Simulation summary

Compound, Space group, Method, Remark, Result, experimental value
Sn2SiO4, Ima2, HSE06 hybrid DFT, -, computed smallest direct gap 3.56 eV, -
α-GaCuO2, -, HSE06 hybrid DFT, -, computed smallest direct gap 3.84 eV, "GaCuO2 (Pna21): optical gap = 1.47 eV (at an unstated temperature, by diffuse reflectance, on a powder)"
Cd2BaSb2, P-3m1, r²SCAN+rVV10, -, computed smallest direct gap 0.30 eV, -
CsNO2, Imm2, HSE06 hybrid DFT, -, computed smallest direct gap 4.52 eV, -
delafossite ScCuO2, R-3m, HSE06 hybrid DFT, -, computed smallest direct gap 3.68 eV; mass per unit volume 4.56 g/cm3; decomposition energy ΔEd (compound minus competing phases) -13 meV/atom, "optical gap = 3.88 eV (3-layer polytype, powder, UV-vis absorption spectra)"
K2Li3InS4, P4222, DFT (PBEsol), -, computed smallest direct gap 2.63 eV, -
TlBiP2O8, I-4, HSE06 hybrid DFT, -, computed smallest direct gap 3.39 eV, -
TiO5Se, P4/n, HSE06 hybrid DFT, -, computed smallest direct gap 4.60 eV, -
V2BiYO8, I-4m2, HSE06 hybrid DFT, -, computed smallest direct gap 4.38 eV, "Bi0.5Y0.5VO4 (alloy, I41/amd): band gap = 2.7 eV (diffuse reflectance onset)"
Cd2SiO4, Fddd, HSE06 hybrid DFT, -, computed smallest direct gap 3.36 eV, -
Hf2ON2, Iba2, r2SCAN meta-GGA, -, computed smallest direct gap 2.57 eV, -
orthorhombic CeBaO3, Pnma, HSE06 hybrid DFT, -, computed smallest direct gap 4.13 eV, band gap = 3.2 eV (perovskite)
VPbO3Cl, Pca2_1, HSE06 hybrid DFT, -, computed smallest direct gap 2.96 eV, "VPbO3Cl (Pnma): band gap = 2.25 eV (powder, diffuse reflectance)"
defect chalcopyrite HgGa2Se4, I-4, HSE06+D3, -, computed smallest direct gap 1.96 eV; mass per unit volume 6.30 g/cm3; decomposition energy ΔEd (compound minus competing phases) -32 meV/atom, "smallest direct gap = 1.95 eV (thiogallate, 300 K, optical), density = 6.18 g/cm³ (defect chalcopyrite)"
SnSr2, Pnma, HSE06 hybrid DFT, -, computed smallest direct gap 0.59 eV, -
Cs4CdZnO4, P21212, HSE06 hybrid DFT, -, computed smallest direct gap 3.23 eV, -
Nd3N2SeBr, Pnma, HSE06 hybrid DFT, 4f levels left out, computed smallest direct gap 1.85 eV, -
Cs3BiTe4, P1, HSE06 hybrid DFT, -, computed smallest direct gap 1.77 eV, -
Mo2AlKO8, P-3m1, PBE0, -, computed smallest direct gap 6.37 eV; mass per unit volume 3.32 g/cm3, density = 3.42 g/cm³ (directly measured density)
InYS2, R-3m, HSE06 hybrid DFT, -, computed smallest direct gap 2.62 eV, -
LiClO3, R-3, optB86b-vdW, -, computed smallest direct gap 5.06 eV, -
NaOH, Cmc21, r2SCAN meta-GGA, -, computed smallest direct gap 4.43 eV, -
RbTaO3, Pm-3m, r2SCAN meta-GGA, -, computed smallest direct gap 2.99 eV, -
Ga10ScLu5O24, C2, HSE06 hybrid DFT, -, computed smallest direct gap 4.71 eV, -